Compound, Symmetry, System, Theory, Atomic volume [Å^3/atom], observed
CuHgBeGaTe₄, "I4̄, No. 82", -, r2SCAN+rVV10, 27.4, -
CsLaTi₂O₆, "P4/mmm, No. 123", -, r2SCAN, 16.2, -
LiMgSn₂Ta₃WO₁₆, "Cmm2, No. 35", -, r2SCAN, 11.5, -
Lu₂YO₃(OH)Se, "R3̄m, No. 166", -, optB86b-vdW, 14.2, -
NbGe₂, "Fddd, No. 70", -, r2SCAN, 16.3, -
NbPt₂, "Immm, No. 71", -, r2SCAN, 15.8, volume 15.60 Å³/atom (diffraction)
TlTiTaO₅, "Pnma, No. 62", -, r2SCAN, 14.5, -
Na₂La₂Ti₂SiO₁₀, "I4/mmm, No. 139", -, r2SCAN, 11.8, -
WAl₂C₃, "Cmc2₁, No. 36", -, r2SCAN, 12.4, -
SrCaTeSe, P63mc, -, r2SCAN+rVV10, 31.3, -
HfZr₂, "P6/mmm, No. 191", -, r2SCAN, 22.6, -
Bi₂Mg₈O₁₁, "P1̄, No. 2", -, HSE06, 11.2, -
ordered CsLiSe₀.₅S₀.₅, "P6̄m2, No. 187", -, HSE06, 29.4, -
Mg₄Ir₇As₆, "Im3̄m, No. 229", -, r2SCAN, 15.7, volume 15.53 Å³/atom (diffraction)
Ba2HfTiS6, P3m1, -, r2SCAN+rVV10, 23.9, -
Bi₂Se₃, "Pmma, No. 51", no spin, r2SCAN+rVV10, 28.9, Bi2Se3 (R-3m): volume 28.38 Å³/atom (diffraction)
Li₂SrCdAs₂, "P3m1, No. 156", -, r2SCAN+rVV10, 21.0, -
Li2MgFe2Ti5N10, Cm, -, r2SCAN, 9.4, -
Ni₃Ir₂Zn₄GeSb, "P3m1, No. 156", -, r2SCAN, 14.1, -
Ra₄Nb₆O₁₃, "I4/mmm, No. 139", -, PBEsol, 14.4, -
RbLiGaSbTeO₈, "P4̄, No. 81", -, PBEsol, 12.3, -
Li₆ZnGeSi₂Te₂Se₈, "P2₁, No. 4", -, r2SCAN+rVV10, 24.1, -
EuYPd₆, "P4/mmm, No. 123", -, r2SCAN, 17.5, -
Bi₇RuO₈(NO₃)₈, "P2, No. 3", -, r2SCAN+rVV10, 12.0, -
ordered Sr₀.₅Ca₀.₅HfO₃, "Pmn2₁, No. 31", -, r2SCAN+rVV10, 13.1, -
KZr3O2N2, P63mc, -, r2SCAN, 13.1, -
Sc₂ZrN₃, "Immm, No. 71", -, r2SCAN, 11.6, -
Zr₂(CN₂)N₂, "Immm, No. 71", -, r2SCAN, 15.1, -
ordered CaTe₀.₅Se₀.₅, "Pmmn, No. 59", -, r2SCAN+rVV10, 28.8, -
BaSrCuAlO₃Te, "P4/nmm, No. 129", -, HSE06+D3, 15.9, -
TlCdO(OH)₂F, "P2₁, No. 4", -, HSE06+D3, 11.2, -
Hf(CO₃)₂, "P2₁/c, No. 14", -, r2SCAN, 12.8, -